[DFT-PBEsol] RbCl in Pm-3m, +0.5% biaxial strain in the (110) plane: average volume per atom = 29.6 Å³ per atom; vs experimental value: unstrained RbCl (Fm-3m): volume 35.63 Å³/atom (diffraction)
[rev-vdW-DF2] Ca4P2O in I4/mmm, +1.5% biaxial strain in the (110) plane: average volume per atom = 22.1 Å³ per atom
[PET-OMat-S+D3(BJ) (machine-learned potential)] In3As2Sb in P1, +2.25% biaxial strain in the (010) plane: average volume per atom = 31.5 Å³ per atom
[DFT-PBE] CsCl-type MgAu: average volume per atom = 18.0 Å³ per atom; vs experimental value: volume 17.48 Å³/atom (diffraction)
[MACE-MPA-0 (machine-learned potential)] Ga2AlN3 in P3m1, -1% biaxial strain in the (0001) plane: average volume per atom = 11.2 Å³ per atom
[DFT-PBE] AlSb in P-6m2: average volume per atom = 23.0 Å³ per atom; vs experimental value: AlSb (F-43m): volume 28.86 Å³/atom (diffraction)
[DFT-PBE] GeSi2O6 in C222: average volume per atom = 15.1 Å³ per atom
[AM05] rock-salt GeS in Fm-3m: average volume per atom = 19.5 Å³ per atom; vs experimental value: GeS (Pnma): volume 20.54 Å³/atom (diffraction)
[DFT-PBEsol] WMoO6 in P4/nmm, -0.5% biaxial strain in the (110) plane: average volume per atom = 13.8 Å³ per atom
[rigid-ion Morse (force field)] SrCaTi2O6 in I-42m: average volume per atom = 11.7 Å³ per atom
[DFT-r2SCAN] KScHf2O6 in Amm2: average volume per atom = 13.6 Å³ per atom
[DFT-PBEsol] Ge3Hf3N8 in P-6: average volume per atom = 14.5 Å³ per atom
[PET-OMAD-S (machine-learned potential)] Cu3PS4 in Pm, -0.8% biaxial strain in the (001) plane: average volume per atom = 16.9 Å³ per atom; vs experimental value: unstrained Cu3PS4 (Pmn21): volume 17.52 Å³/atom (diffraction)
[DFT-PBE] GeSi4C5 in P3m1: average volume per atom = 10.9 Å³ per atom
[DFT-PBE] Cu2O in Pn-3m: average volume per atom = 13.4 Å³ per atom; vs experimental value: volume 12.96 Å³/atom (diffraction)
[DFT-r2SCAN] WSiC2 in P63mc, +3% biaxial strain in the (0001) plane: average volume per atom = 12.1 Å³ per atom